monoclinic CsH2N [Cm], biaxial ε_∥ = +2%, (100) plane / vdW-DF2 / lowest Γ-point phonon frequency excluding acoustic modes (imaginary reported as negative): -41.78 cm⁻¹
hexagonal YHBr2 [P63/mmc] / DFT (LDA) / lowest Γ-point phonon frequency excluding acoustic modes (imaginary reported as negative): 12.53 cm⁻¹
LaTaO4 [Cmc21], -1% uniaxial strain along [010] / DFT (PBEsol) / lowest Γ-point phonon frequency excluding acoustic modes (imaginary reported as negative): 55.05 cm⁻¹ / one-third of the trace of the high-frequency dielectric tensor: 5.168 / direction-averaged n(0): 2.273 [expt.: unstrained LaTaO4 (monoclinic P21/c): electronic permittivity 4.63 (ceramic, 300 K, infrared reflectivity fit)]
tetragonal Cd4SSeTe2 [P-42m], [001], [100] shear strain component = +2.25% / Stillinger-Weber (force field) / lowest Γ-point phonon frequency excluding acoustic modes (imaginary reported as negative): 78.40 cm⁻¹
AgBiF4 [I41/amd], +0.8% biaxial strain in the (001) plane / PET-MAD-S 1.6 (machine-learned potential) / lowest Γ-point phonon frequency excluding acoustic modes (imaginary reported as negative): 63.28 cm⁻¹
tetragonal AlB2As3 [I-4m2] / DFT (PBEsol) / lowest Γ-point phonon frequency excluding acoustic modes (imaginary reported as negative): 100.2 cm⁻¹ / average lattice thermal conductivity at 300 K: 80.51 W m-1 K-1 / lattice thermal conductivity κ_⊥ (normal to c) at 300 K: 93.40 W m-1 K-1 / κ_l,avg (300 K, no isotope scattering): 81.99 W m-1 K-1
rhombohedral MgBiO3 (magnesium bismuth oxide) [R-3] / BEEF-vdW / lowest Γ-point phonon frequency excluding acoustic modes (imaginary reported as negative): 94.99 cm⁻¹
hexagonal LuTaN2 (lutetium tantalum nitride) [P63/mmc] / DFT (r2SCAN) / lowest Γ-point phonon frequency excluding acoustic modes (imaginary reported as negative): 86.75 cm⁻¹
cubic LiMgHgAs (lithium magnesium mercury arsenide) [F-43m] / DFT (PBEsol) / lowest Γ-point phonon frequency excluding acoustic modes (imaginary reported as negative): 72.56 cm⁻¹
Cd3Hg2Zn3S8 [P3m1], at 4.5 GPa / DFT (PBEsol) / lowest Γ-point phonon frequency excluding acoustic modes (imaginary reported as negative): 11.99 cm⁻¹
orthorhombic HZnOF [Pnma], [100], [010] shear strain component = +4.5% / DFT (PBEsol) / lowest Γ-point phonon frequency excluding acoustic modes (imaginary reported as negative): 61.50 cm⁻¹
Sn3CuO4 [Amm2] / DFT (LDA) / lowest Γ-point phonon frequency excluding acoustic modes (imaginary reported as negative): 69.62 cm⁻¹